Simulation summary

According to MACE-MPA-0+D3(BJ) (machine-learned potential), trigonal Hg2KSb2Tl (P-3m1, #164) has a ΔH_f of -0.15 eV per atom. At the GAM level, CrRhF6 (P-31c) (remark: doubtful: it includes the strain energy of another functional's geometry) shows a ΔH_f of -2.10 eV per atom. According to r2SCAN+rVV10, monoclinic SSe7Sn3Ti (Pm, #6) has a ΔH_f of -0.65 eV per atom. According to DFT-r2SCAN, rhombohedral Al6As7B (R3m, #160) has a ΔH_f of -0.45 eV per atom. According to DFT-r2SCAN, orthorhombic Ag2I4Mg (Cmmm, #65) has a ΔH_f of -0.81 eV per atom. According to r2SCAN+D3(BJ), Ag2BiSbO4 (C2) (remark: doubtful: it includes the strain energy of another functional's geometry) has a ΔH_f of -0.87 eV per atom. When ZnAs2 (P21/c) is measured, the formation enthalpy is -73.61 kJ/mol (emf of a molten-salt cell). At the SCAN+rVV10 level, ZnAs2 (P-3m1) shows a ΔH_f of 0.12 eV per atom. At the LAK level, VFeRhPt (Pmmm) (remark: doubtful) shows a ΔH_f of -0.49 eV per atom. At the SevenNet-l3i5 (machine-learned potential) level, Ti2CoAl3 (R-3m) shows a ΔH_f of -0.47 eV per atom. According to OFR2, tetragonal MoNbNi2Ti4 (P4/mmm, #123) has a ΔH_f of -0.21 eV per atom. At the DFT-PBEsol level, tetragonal Li3MgPd18Re2 (I4mm, #107) shows a ΔH_f of -0.15 eV per atom. According to DFT-HSE06, rhombohedral Al3BPSb3 (R3m, #160) (remark: doubtful: it includes the strain energy of another functional's geometry) has a ΔH_f of 0.14 eV per atom. At the MACE-MPA-0 (machine-learned potential) level, tetragonal Au2CoSc3 (P4/mmm, #123) shows a ΔH_f of -0.64 eV per atom. At the DFT-PBEsol level, monoclinic GeHfO4 (C2/m, #12) (remark: doubtful: two programs disagree under PBEsol) shows a ΔH_f of -2.63 eV per atom. At the DFT-r2SCAN level, MgCoMn2B (P4/mmm) shows a ΔH_f of -0.06 eV per atom. According to DFT-r2SCAN, InSnAs (I4mm) has a ΔH_f of 0.13 eV per atom.